Simulation summary

NbAuAl intermetallic [P6̄m2, #187]; MACE-MPA-0 (machine-learned potential) (remark: without LO-TO splitting); highest zone-center phonon frequency 288 cm⁻¹
MgCd₃STe₃ [P3m1, #156]; MACE-MPA-0 (machine-learned potential) (remark: without LO-TO splitting); highest zone-center phonon frequency 263 cm⁻¹
alpha-cristobalite germanium oxide [P4₁2₁2, #92]; r2SCAN meta-GGA (remark: without LO-TO splitting); highest zone-center phonon frequency 948 cm⁻¹ [measured: GeO2 (rutile-type, P42/mnm): highest zone-centre phonon 873 cm⁻¹ (300 K, micro-Raman spectroscopy)]
Si₂CGe [Fmm2, #42]; MACE-MPA-0 (machine-learned potential) (remark: without LO-TO splitting); highest zone-center phonon frequency 481 cm⁻¹
Ti₃C₂N [P3̄m1, #164]; GFN1-xTB (tight binding) (remark: without LO-TO splitting); highest zone-center phonon frequency 558 cm⁻¹
Cd₄SnSSe₄ [R3m, #160], in the unit cell of Pb₄SnSSe₄; r2SCAN meta-GGA (remark: without LO-TO splitting); highest zone-center phonon frequency 208 cm⁻¹
ordered PbSe₀.₈Te₀.₂ [R3̄m, #166]; HSE06 hybrid DFT (remark: without LO-TO splitting); highest zone-center phonon frequency 148 cm⁻¹
aluminum telluride (Al₂Te₅) [Cmc2₁, #36], biaxial ε∥ = -1%, (001) plane; r2SCAN+D3(BJ) (remark: without LO-TO splitting); highest zone-center phonon frequency 389 cm⁻¹